formula & symmetry & system & theory & theoretical band gap [eV] & measured \\
\hline
Mo2SeS3 & - & atomically thin sheet, uniaxial ε = -2.4% along the shortest lattice translation & HSE06@PBE & 2.30 & - \\
LiNbCl6 & R-3 & uniaxial ε_[0001] = -2.4%, ε⊥ = 0 & DFT (LDA) & 1.84 & - \\
orthorhombic Cu3AsS4 & - & (001) in-plane biaxial strain of -0.8% & PBEsol0 & 1.76 & unstrained Cu3AsS4 (enargite, Pmn21): band gap 1.3 eV \\
In2GaAlSb4 & Pmm2 & +3% uniaxial strain along [010], other dimensions held & DFT-PBE & 0.00 & - \\
Al7PAs6 & Imm2 & +1% biaxial strain in the (001) plane & DFT (r2SCAN) & 1.74 & - \\
LiAgP2S6 & C2 & (010) in-plane biaxial strain of -1.5% & DFT-PBE & 1.16 & - \\
Sc2PtPdBi2 & R3m & cell parameters taken from Y2PtPdBi2 & WC & 0.00 & - \\
anatase (TiO2) & - & uniaxial ε_[001] = +2.4%, ε⊥ = 0 & rev-vdW-DF2 & 2.07 & unstrained TiO2 (anatase, I41/amd): band gap 3.2 eV \\
YLuAl2O6 & P-3m1 & uniaxial ε_[0001] = +3.6%, ε⊥ = 0 & DFT-PBEsol & 3.31 & - \\
Zr2TiPtSi4 & Pm & - & optB88-vdW & 0.00 & - \\
cubic Laves phase YAl2 & - & cell parameters taken from CaAl2 & DFT (r2SCAN) & 0.00 & unstrained YAl2 (Fd-3m): band gap 0 eV (a metal, no gap) \\
CuZnO2 & P-4m2 & - & r2SCAN+rVV10 & 0.00 & - \\
Al4PAsSb2 & P3m1 & cell parameters taken from Ga4PAsSb2 & hybrid DFT (HSE06) & 0.93 & - \\
RuO2 & P4_2/mnm & under biaxial strain of +2.4% in the (001) plane, other dimensions fixed & DFT (LDA) & 0.00 & unstrained RuO2 (P42/mnm): band gap 0 eV (a metal, no gap) \\
SbB2P3 & Cmcm & - & rev-vdW-DF2 & 0.00 & - \\
24R-ZnS & R3m & uniaxial strain ε = +1% along [0001] & DFT-PBEsol & 2.05 & unstrained ZnS (phase not stated): band gap 3.8 eV (direct) \\
SrHfC3N6 & R3 & sheared by +0.75% between the [0001] and [1-100] axes & PBE0@PBE & 5.70 & - \\
In2PAs & Pmn21 & - & hybrid DFT (HSE06) & 0.87 & - \\
SiGe & I-4m2 & (001) in-plane biaxial strain of -0.8% & GLLB-SC & 0.77 & Si0.5Ge0.5 (alloy, amorphous): optical gap 1.43 eV (film, hydrogenated a-Si,Ge:H, about 50 at.% Ge, magnetron sputtered, Tauc plot) \\
ZrSe2 & - & atomically thin sheet & HSEsol & 1.01 & - \\
La2CoSnO6 & Fm-3m & under 5 GPa & DFT (r2SCAN) & 0.00 & - \\
TeMoO6 & P4/mmm & at 2.5 GPa & DFT (r2SCAN) & 0.15 & - \\
Al5P4Sb & Imm2 & - & HSE06@PBE & 1.24 & - \\
Sc2AlN3 & I4/mmm & uniaxial ε_[110] = +3%, ε⊥ = 0 & DFT (r2SCAN) & 0.68 & - \\